{"compound": "orthorhombic LiCrO2", "space_group": "Cmcm, orthorhombic", "method": "GGA-PBEsol", "volume per atom [A^3/atom]": 8.7, "expt.": "LiCrO2 (R-3m): volume = 8.76 Å³/atom (diffraction)"}
{"compound": "SnSi5", "space_group": "P3m1", "method": "mBEEF", "volume per atom [A^3/atom]": 22.1}
{"compound": "monoclinic CsKH2S2", "space_group": "Pm, monoclinic", "method": "GGA-PBEsol", "calculated energy band gap [eV]": 2.92}
{"compound": "tetragonal GaAl2N2Sb", "space_group": "I-4m2, tetragonal", "system": "on the lattice of GaAl2N2As", "method": "r2SCAN meta-GGA", "density of states N(E) averaged over approximately EF ± 0.2 eV [states/eV per atom]": 0.226, "unscreened plasma energy averaged over polarisation directions [eV]": 4.144, "unscreened plasma energy in the basal plane [eV]": 4.969, "Drude plasma energy ħω_p along the c axis [eV]": 1.454, "orientationally averaged ρλ figure of merit [10⁻¹⁶ Ω m²]": 21.40, "product of resistivity and electron mean free path in the ab plane [10⁻¹⁶ Ω m²]": 15.53}
{"compound": "Sr2CuO4", "space_group": "I4/mmm", "system": "at 16 GPa", "method": "r²SCAN+D3(BJ)", "volume per atom [A^3/atom]": 11.6}
{"compound": "trigonal Cu2HfAs2", "space_group": "P-3m1, trigonal", "method": "HSE06 hybrid DFT", "enthalpy of formation [eV atom⁻¹]": -0.55}
{"compound": "CuSnTe2", "space_group": "R-3m", "method": "DFT-LDA", "density of states N(E) averaged over approximately EF ± 0.2 eV [states/eV per atom]": 0.395, "average electron speed at the Fermi level [10⁵ m/s]": 7.597}
{"compound": "cubic LuCu4In", "space_group": "F-43m, cubic", "system": "+3.6% biaxial strain in the (001) plane", "method": "HSE06 hybrid DFT", "frequency of the lowest Γ-point optical mode (negative values denote imaginary frequencies) [cm^-1]": 94.58}
{"compound": "tetragonal ZnHfN2", "space_group": "I-42d, tetragonal", "system": "+2.4% biaxial strain in the (001) plane", "method": "GGA-PBEsol", "strain-induced change in total energy [meV/atom]": 6.459, "mean in-plane stress (negative in compression) [GPa]": 3.162}
{"compound": "AlSnTe3", "space_group": "P-31m", "system": "+1% biaxial strain in the (0001) plane", "method": "r²SCAN+rVV10", "lattice parameter a [Å]": 7.206, "cell parameter along the c axis [Å]": 7.275, "volumetric mass density [g/cc]": 5.365, "mean nearest-neighbor separation [Å]": 2.784, "shortest Te–neighbor distance in the first coordination shell [Å]": 2.775, "longest Te–neighbour distance in the first coordination sphere [Å]": 2.859}
{"compound": "c-BAs", "method": "r²SCAN+rVV10", "volume per atom [A^3/atom]": 13.6, "expt.": "volume = 13.63 Å³/atom (diffraction)"}
{"compound": "trigonal TiMo3Ga2C2", "space_group": "P3m1, trigonal", "method": "GGA-PBEsol", "volume per atom [A^3/atom]": 13.0}